PBEsol predicts that potassium bismuth disulfide [No. 166] (remark: doubtful) has a phonon thermal conductivity along the c-axis at 300 K of 1.430 W/mK. PBEsol gives AlBN2 [No. 160] (uniaxially strained by +1% along [0001]) (remark: doubtful) a phonon thermal conductivity along the c-axis at 300 K of 39.06 W/mK. PBEsol gives sodium indate [No. 166] (uniaxially strained by +0.5% along [0001]) (remark: doubtful) a phonon thermal conductivity along the c-axis at 300 K of 4.482 W/mK. PBE+D3(BJ) gives CdCl2 [R-3m] (remark: doubtful) a phonon thermal conductivity along the c-axis at 300 K of 0.766 W/mK. PBEsol predicts that KLiTe [No. 129] (remark: doubtful) has a phonon thermal conductivity along the c-axis at 300 K of 1.329 W/mK. PBEsol predicts that cassiterite (tin(IV) oxide) (ε_biax = -4.5% in the (001) plane) (remark: doubtful) has a phonon thermal conductivity along the c-axis at 300 K of 27.40 W/mK. In experiments on unstrained SnO2 (P42/mnm), the thermal conductivity is 98 W/(m K) (along c, 300 K). PBEsol predicts that GeSiC2 [No. 160] (ε_biax = +3% in the (0001) plane) (remark: doubtful) has a phonon thermal conductivity along the c-axis at 300 K of 90.19 W/mK. PBEsol predicts that defect chalcopyrite mercury gallium sulfide (remark: doubtful) has a phonon thermal conductivity along the c-axis at 300 K of 3.236 W/mK. PBEsol gives clausthalite (lead monoselenide) (ε_biax = +0.75% in the (001) plane) (remark: doubtful) a phonon thermal conductivity along the c-axis at 300 K of 1.663 W/mK. When unstrained PbSe (Fm-3m) is measured, the thermal conductivity is 1.7 W/(m K) (lattice part, approximate). PBEsol gives BInN2 [No. 122] (remark: doubtful) a phonon thermal conductivity along the c-axis at 300 K of 21.32 W/mK. PBEsol gives Zn2SeTe [No. 115] (remark: doubtful) a phonon thermal conductivity along the c-axis at 300 K of 11.85 W/mK.